{"formula": "BiBr", "sg": "C2/m", "xc": "r2SCAN+D3(BJ)", "frequency of the lowest Γ-point optical mode (negative values denote imaginary frequencies) [cm^-1]": 24.86}
{"formula": "PtRuSr", "sg": "Imma", "xc": "DFT-PBEsol", "mean density of states in a window of roughly ±0.2 eV centred on E_F [states/eV per atom]": 0.712}
{"formula": "ordered CrP₀.₅As₀.₅", "sg": "Pmn2₁", "case": "uniaxial strain ε = +2% along [010]", "xc": "DFT-PBE", "computed bandgap [eV]": 0.00}
{"formula": "CoGePt₃Si₃", "sg": "Pm", "case": "ε_biax = -1% in the (001) plane", "xc": "DFT (r2SCAN)", "unit-cell parameter a [Å]": 5.408, "b [Å]": 3.506, "c-axis lattice parameter [Å]": 6.043, "ρ [g cm⁻³]": 11.61, "avg. NN distance r_NN [Å]": 2.361, "shortest Si–neighbor distance in the first coordination shell [Å]": 2.311}
{"formula": "rhombohedral KNbO3", "sg": "R3m", "lab value": "KNbO3 (P4mm): volume 12.98 Å³/atom (diffraction)", "xc": "SevenNet-0+D3(BJ) (machine-learned potential)", "cell volume per atom [A^3/atom]": 13.3}
{"formula": "Hg8WSSe6", "sg": "P3m1", "xc": "DFT (LDA)", "mean density of states in a window of roughly ±0.4 eV centred on E_F [states/eV per atom]": 0.449}
{"formula": "C₂NiY", "sg": "Amm2", "case": "biaxially strained by -3% in the (001) plane, cell otherwise fixed", "xc": "DFT-PBEsol", "mean density of states in a window of roughly ±0.2 eV centred on E_F [states/eV per atom]": 0.339, "average Fermi velocity [10⁵ m/s]": 3.405, "strain energy [meV/atom]": 28.00, "mean in-plane stress σ_∥ (positive = tensile) [GPa]": -13.40}
{"formula": "Ca4GdGa2As6", "sg": "Pbam", "xc": "PBE+U", "unit-cell parameter a [Å]": 11.57, "b [Å]": 13.43, "c-axis lattice parameter [Å]": 4.095}
{"formula": "Cu4BiAs3S4", "sg": "Pm", "case": "+0.8% biaxial strain in the (001) plane", "xc": "SevenNet-l3i5 (machine-learned potential)", "strain energy [meV/atom]": 0.664, "mean in-plane stress σ_∥ (positive = tensile) [GPa]": 0.635}
{"formula": "CoLa₂O₆Ti", "sg": "Fm3̄m", "xc": "CHGNet 0.3.0 (machine-learned potential)", "remark": "not the ground state", "cell volume per atom [A^3/atom]": 12.3}
{"formula": "AsPb₄", "sg": "I4/mmm", "xc": "PBE+rVV10L", "computed bandgap [eV]": 0.00}
{"formula": "C₆Ta₅Ti", "sg": "Cmmm", "xc": "MACE-MPA-0 (machine-learned potential)", "cell volume per atom [A^3/atom]": 11.0}
{"formula": "Se₄SnV", "case": "nanosheet", "xc": "hybrid DFT (HSE06)", "computed bandgap [eV]": 0.00}
{"formula": "CO₈Si₃", "sg": "C2", "case": "ε_biax = +1.5% in the (001) plane", "xc": "DFT (LDA)", "computed bandgap [eV]": 5.68}
{"formula": "antifluorite CMg₂", "case": "uniaxial strain ε = -3.6% along [001]", "xc": "DFT-PBEsol", "static relative permittivity": 15.6}
{"formula": "CaCoOSe", "sg": "Cmcm", "xc": "DFT-PBEsol", "magnetization M [Bohr magnetons per atom]": 0.41}